First-principles data

Within GGA-PBEsol, Pb2 S3 Sn1 (P21/m) is found to have a lattice constant a of 7.171 Å, a unit-cell edge length b of 4.137 Å, a c lattice constant of 10.12 Å, a density of 6.960 g/cm³, a mean NN distance of 2.899 Å and a conventional unit-cell parameter β of 90.05 deg.

Within PET-MAD-S 1.6 (machine-learned potential), Cl2 Cs2 I2 Mg1 (I4/mmm) (-1.5% uniaxial strain along [100]) is found to have an average volume per atom of 37 A^3/atom.

As2 B3 In1 P2 (Cm) was studied in r²SCAN, where its bulk modulus K equals 114 GPa.

Within HISS, B1 Ga2 In2 Sb5 (I-4m2) (remark: doubtful) is found to have a calculated min. direct gap of 0.327 eV.

Within HSE, Ge1 P1 Pd5 (P4/mmm) is found to have a softest optical mode frequency at q = 0 (negative if unstable) of 75.70 cm⁻¹.

Ag2 Au2 Nb1 (Cm) was studied in r²SCAN, where its average volume per atom equals 17 A^3/atom.

Within vdW-DF2, Pb1 Se4 Sr3 (P4/mmm) is found to have a calculated band-gap energy of 1.5 eV.

Au1 Ni1 Te1 (F-43m) was studied in MACE-MPA-0 (machine-learned potential), where its Hill shear modulus equals 10.67 GPa, its Hill Young's modulus EH equals 30.75 GPa, its c11 equals 113.3 GPa, its c12 equals 73.42 GPa, its c44 equals 6.83 GPa and its Poisson's ratio (Voigt–Reuss–Hill average) equals 0.441.

Within HSE, Ag2 S4 Si1 Sr1 (I222) is found to have a calculated min. direct gap of 2.338 eV and a hole effective mass mh* harmonically averaged over directions of 0.424 m_0.

CsKNaH2F (I4mm) was studied in AFQMC, where its E_coh per atom equals 2.492 eV/atom.

RbGeSbBr6 (P312) (-1% uniaxial strain along [0001]) was studied in HSE, where its calculated min. direct gap equals 3.450 eV.

Within DD-r²SCANH, Cd1 Na2 S1 Te1 (P3m1) (+2.25% shear strain between [1-100] and [0001]) is found to have a calculated min. direct gap of 2.811 eV.

Within SCAN+rVV10, Au2 Hg1 S3 Si1 Te1 (Cm) (+1.5% biaxial strain in the (001) plane) is found to have an E_strain of 0.978 meV atom⁻¹ and an avg. in-plane stress (+ = tension) of 0.276 GPa.

Within GGA-PBEsol, Ni2 O5 S7 Ta4 (Amm2) is found to have a heat of formation of -1.3 eV/atom.

Within PET-MAD-S 1.6 (machine-learned potential), B3 Ga5 P8 (R3m) (remark: without LO-TO splitting) is found to have an ω_max(Γ) of 721 cm⁻¹.

Within rVV10, TaPt2S3Se3 (Cm) is found to have a heat of formation of -0.5 eV/atom.

Within r²SCAN, Cd2 S2 Se3 Zn3 (R3m) (+1% biaxial strain in the (11-20) plane) is found to have an E_strain of 1.630 meV atom⁻¹ and an avg. in-plane stress (+ = tension) of 1.094 GPa.

Within GGA-PBEsol, Mg1 Se3 Zn2 (Cmc21) is found to have a bulk modulus K of 58 GPa.

Be2Hg2STe3 (Pmm2) (-1% biaxial strain in the (001) plane) was studied in GGA-PBEsol, where its average volume per atom equals 25 A^3/atom.

Within TASK, La2 O2 Pt1 (I4/mmm) is found to have a me* of 0.41 m_0.

As1 Cd1 Ge1 Sb1 (Cc) was studied in SevenNet-0 (machine-learned potential), where its heat of formation equals 0.0 eV/atom.

Within MACE-MPA-0 (machine-learned potential), BeAg2PbO4 (I-4) is found to have a heat of formation of -1.1 eV/atom.

ZrPtNiZn (I-4m2) was studied in HSE, where its softest optical mode frequency at q = 0 (negative if unstable) equals 87.19 cm⁻¹.

Cl6 Li2 Os1 (R-3) was studied in rVV10, where its heat of formation equals -1.3 eV/atom.

In the lab, unstrained ZnGeN2 (Pna21) shows a volume of 11.40 Å³/atom (diffraction). beta-NaFeO2-type ZnGeN2 (+2.25% biaxial strain in the (001) plane) was studied in SOGGA11, where its average volume per atom equals 12 A^3/atom.

Within HSE, BaLaNi2P2 (P-3m1) is found to have a bulk modulus K of 90 GPa.

K3 Po2 Rb1 (P-4m2) was studied in r²SCAN+D3(BJ)-ATM, where its ε(0) equals 6.

Sn3Pb5O12 (P1) (+1% biaxial strain in the (001) plane) was studied in HSE, where its calculated min. direct gap equals 1.771 eV.

SrZnSi (P63/mmc) was studied in r²SCAN (remark: without LO-TO splitting), where its ω_max(Γ) equals 293 cm⁻¹.

Al3 In2 P5 (I-4m2) was studied in r²SCAN, where its average volume per atom equals 22 A^3/atom.

Experiment gives unstrained Ga1 Nb1 O4 (C2) a volume of 12.59 Å³/atom (diffraction). Ga1 Nb1 O4 (C2/m) (+1.5% biaxial strain in the (010) plane) was studied in GGA-PBEsol, where its average volume per atom equals 13 A^3/atom.

ZnCrP2O7 (P1) was studied in GGA-PBEsol, where its calculated band-gap energy equals 1.0 eV.